DFT results

Compound & Space group & System & Method & Remark & Result & lab value \\
\hline
cubic ZrO$_{2}$ & - & - & DFT (PBEsol) & - & computed VBM–CBM gap 3.34 eV & band gap 5.8 eV (cubic fluorite, indirect) \\
Ge$_{2}$Sn & P3m1 & - & GFN1-xTB (tight binding) & - & average volume per atom 26.9 Å3/atom & - \\
In$_{3}$Al$_{4}$P$_{3}$As$_{4}$ & R3m & biaxially strained by +0.8% in the (0001) plane & DFT (PBEsol) & - & m$_{e}$* 0.08 m_0 & - \\
BaFe$_{2}$SnO$_{6}$ (barium iron tin oxide) & P4/mmm & - & PET-OMat-S (machine-learned potential) & - & softest optical mode frequency at q = 0 (negative if unstable) -145.2 cm⁻¹ & - \\
YLuTa$_{2}$O$_{8}$ (yttrium lutetium tantalum oxide) & P2 & biaxially strained by +2.4% in the (010) plane & SCAN & - & m$_{e}$* 1.89 m_0 & - \\
RbZn$_{2}$BO$_{3}$Br$_{2}$ & R32 & - & SevenNet-0 (machine-learned potential) & - & elastic modulus C$_{44}$ 5.73 GPa; Poisson's ratio (Hill) 0.323; polycrystalline longitudinal elastic wave velocity v$_{l}$ 3.573 km s⁻¹; polycrystalline shear wave velocity 1.826 km s⁻¹; θ$_{D}$^el 209.4 K & - \\
HfSSe & P6$_{3}$mc & - & r2SCAN meta-GGA & doubtful: it includes the strain energy of another functional's geometry & E$_{f}$ -1.46 eV per atom & - \\
B2 CoAl & Pm-3m & - & DFT (PBEsol) & - & average volume per atom 11.2 Å3/atom & - \\
PbGe$_{11}$ (lead germanide) & P3m1 & - & PET-MAD-S 1.6 (machine-learned potential) & - & elastic modulus C$_{44}$ 26.29 GPa & - \\
cubic BaSnO$_{3}$ & - & - & DFT (PBE) & - & E$_{f}$ -2.23 eV per atom & - \\
ordered Ta$_{0.5}$Nb$_{0.5}$Ga$_{3}$ & P4/mmm & biaxially strained by +3% in the (001) plane & DFT (PBEsol) & - & average volume per atom 16.2 Å3/atom & - \\
Sr$_{2}$PbTiO$_{6}$ (strontium lead titanium oxide) & P4/mmm & - & SevenNet-l3i5 (machine-learned potential) & - & K$_{0}$ 128 GPa & - \\
Ga2AlPAs2 & P3m1 & -0.5% biaxial strain in the (0001) plane & MACE-MPA-0 (machine-learned potential) & - & energy relative to the unstrained structure 0.580 meV/atom; avg. in-plane stress (+ = tension) -0.828 GPa & - \\
SiSe2 & - & sheet & DFT (PBE) & - & average in-plane Young's modulus of the sheet 88.09 N/m & - \\
Be$_{5}$Pd intermetallic & F$\bar{4}$3m & - & DFT-LDA & - & computed VBM–CBM gap 0.00 eV & - \\
CaHfCu7Hg3 & Pm & - & DFT (PBEsol) & - & lattice constant a 4.949 Å; b 4.088 Å; unit-cell edge length c 9.700 Å; density ρ 10.75 g cm⁻³; average nearest-neighbor distance ⟨d$_{NN}$⟩ 2.551 Å; β (conventional cell) 95.33 ° & - \\
Co2NiCu & Imm2 & - & DFT (PBEsol) & - & net spin moment 0.96 μB/atom & - \\
LiHS & Pmc2$_{1}$ & - & DFT (PBEsol) & without LO-TO splitting & highest optical phonon frequency at Γ 2570 cm⁻¹ & - \\
ordered Zr$_{0.5}$Ti$_{0.5}$O$_{2}$ & Cmmm & - & DFT (PBEsol) & - & lattice constant a 6.641 Å; b 6.707 Å; unit-cell edge length c 3.108 Å; density ρ 4.873 g cm⁻³; average nearest-neighbor distance ⟨d$_{NN}$⟩ 1.986 Å; shortest center-to-vertex distance in the Ti coordination polyhedron 1.953 Å & Zr0.5Ti0.5O2 (orthorhombic, Pbcn): density 5.15 g/cm³ (theoretical density from unit cell) \\
Mg$_{2}$ZnO$_{3}$ (magnesium zinc oxide) & P$\bar{3}$m1 & biaxially strained by +2% in the (0001) plane & DFT (PBEsol) & - & static relative permittivity 15.9 & - \\
Cs$_{2}$InBiF$_{6}$ (cesium indium bismuth fluoride) & Fm$\bar{3}$m & - & WC & - & directional harmonic mean hole mass ⟨1/m$_{h}$*⟩⁻¹ 0.312 m_0 & - \\
Li$_{2}$TaVO$_{6}$ (lithium tantalum vanadium oxide) & R3 & at the lattice parameters of Li$_{2}$TaNbO$_{6}$ & LAK & - & computed VBM–CBM gap 2.83 eV & - \\
Sb$_{2}$Te$_{3}$ & R$\bar{3}$m & biaxially strained by +2% in the (0001) plane & r2SCAN+D3(BJ) & - & computed VBM–CBM gap 0.15 eV & unstrained Sb2Te3 (tetradymite, R-3m): band gap 0.3 eV (298 K) \\
IrBi3 & Im-3 & - & PET-OMat-S (machine-learned potential) & - & K$_{0}$ 76 GPa & - \\
InGa$_{2}$Sb$_{3}$ (indium gallium antimonide) & R3 & - & vdW-DF-C09 & - & average volume per atom 31.2 Å3/atom & - \\
WVS₂Te₂ & - & sheet & DFT (PBE) & doubtful & work function Φ 4.64 eV & - \\
Si & - & - & DFT (PBEsol) & - & average volume per atom 20.1 Å3/atom & volume 20.02 Å³/atom (diffraction) \\
ordered Si$_{0.5}$Ge$_{0.5}$ & Imm2 & biaxially strained by -0.75% in the (100) plane & DFT (PBEsol) & - & softest optical mode frequency at q = 0 (negative if unstable) 94.88 cm⁻¹ & - \\
MoSeTe & P$\bar{3}$m1 & - & PET-OMAD-S+D3(BJ) (machine-learned potential) & without LO-TO splitting & highest optical phonon frequency at Γ 325 cm⁻¹ & - \\
ordered Mg$_{0.5}$Zn$_{0.5}$O & P3m1 & P3m1-type order, 50% pairs of dissimilar atoms & optB88-vdW & - & average volume per atom 12.2 Å3/atom & - \\
CuZnAsF & P3m1 & under 6 GPa pressure & DFT (PBE) & - & near-Fermi-level density of states (DOS, window half-width ≈ 0.2 eV) 0.281 states/eV per atom; average Fermi velocity 6.306 10⁵ m/s & - \\
HfCoVSi$_{2}$ (hafnium cobalt vanadium silicide) & I$\bar{4}$m2 & - & DFT (PBEsol) & - & average volume per atom 14.1 Å3/atom & - \\